CdHg3S4 (R3m), +1.2% uniaxial strain along [11-20]; Stillinger-Weber (force field); average volume per atom: 25.2 A^3/atom
Sm3LaN4 (Pm-3m); DFT (PBEsol); average volume per atom: 16.1 A^3/atom
GaPu (I4/mmm), +2.25% [110] uniaxial strain; r2SCAN meta-GGA; average volume per atom: 22.1 A^3/atom
FePTe4 (C2/m); rev-vdW-DF2; average volume per atom: 24.7 A^3/atom
Ta2TiSi2C5 (P3m1), P3m1 order with 30% unlike pairs; PET-OMAD-S (machine-learned potential); average volume per atom: 12.3 A^3/atom
Sr2CuPd3P4 (P-4m2), -3% biaxial strain in the (001) plane; PET-OMat-S (machine-learned potential); average volume per atom: 17.6 A^3/atom
VZr3Sb2As2 (P-6m2); DFT (PBEsol); average volume per atom: 20.5 A^3/atom
ordered SrHf0.5Zr0.5Sb2 (P2/m); DFT (PBEsol); average volume per atom: 29.0 A^3/atom
Hf2Sn3S6Se4 (P3m1), at 1 GPa; rev-vdW-DF2; average volume per atom: 23.1 A^3/atom
Cu2AgPS4 (I-42m); DFT (PBEsol); average volume per atom: 17.9 A^3/atom
Ta2Se5 (Pmmn), -2% biaxial strain in the (001) plane; r²SCAN+D3(BJ); average volume per atom: 31.3 A^3/atom
In4AuPdLa12 (P-62m); r2SCAN meta-GGA; average volume per atom: 32.1 A^3/atom
tribarium tungstate (Fm-3m), P = 15 GPa; MACE-MPA-0 (machine-learned potential); average volume per atom: 16.1 A^3/atom
ordered Mg0.5Zn0.5HfPt2 (R-3m), -1.2% [0001] uniaxial strain; r2SCAN meta-GGA; average volume per atom: 16.6 A^3/atom
Ag2HgGeS2Te2 (Ama2); PET-OMat-S (machine-learned potential); average volume per atom: 28.4 A^3/atom
C6H8N2O2 (P2_1/c), P = 4.5 GPa; PET-OMat-S+D3(BJ) (machine-learned potential); average volume per atom: 7.1 A^3/atom; vs experimental value: C6H8N2O2 (P21/c) at ambient pressure: volume = 9.31 Å³/atom (293 K, diffraction)
ordered Al0.125Sc0.75In0.125N (C2/m); DFT (PBEsol); average volume per atom: 11.1 A^3/atom
BiAs3Se6 (P2_1/m), biaxially strained by +1.5% in the (001) plane; HSE06 hybrid DFT; average volume per atom: 27.0 A^3/atom
TaTiSi3C5 (Cm), +1% uniaxial strain along [001]; DFT (PBEsol); average volume per atom: 11.6 A^3/atom
Cu2SrSe2 (C2/c); DFT (PBEsol); average volume per atom: 22.3 A^3/atom
PtFe3Hf4 (Pmmm); DFT (PBEsol); average volume per atom: 15.7 A^3/atom
titanite-type CaGe2O5 (C2/c), biaxially strained by +2.4% in the (100) plane; r2SCAN meta-GGA; average volume per atom: 11.9 A^3/atom; vs experimental value: unstrained CaGe2O5 (P1): volume = 11.28 Å³/atom (diffraction)
TiMo2S2Se4 (P3m1); rev-vdW-DF2; average volume per atom: 20.5 A^3/atom
Ni3GeSi2 (Pmm2); PET-OMat-S (machine-learned potential) (remark: doubtful); average volume per atom: 12.1 A^3/atom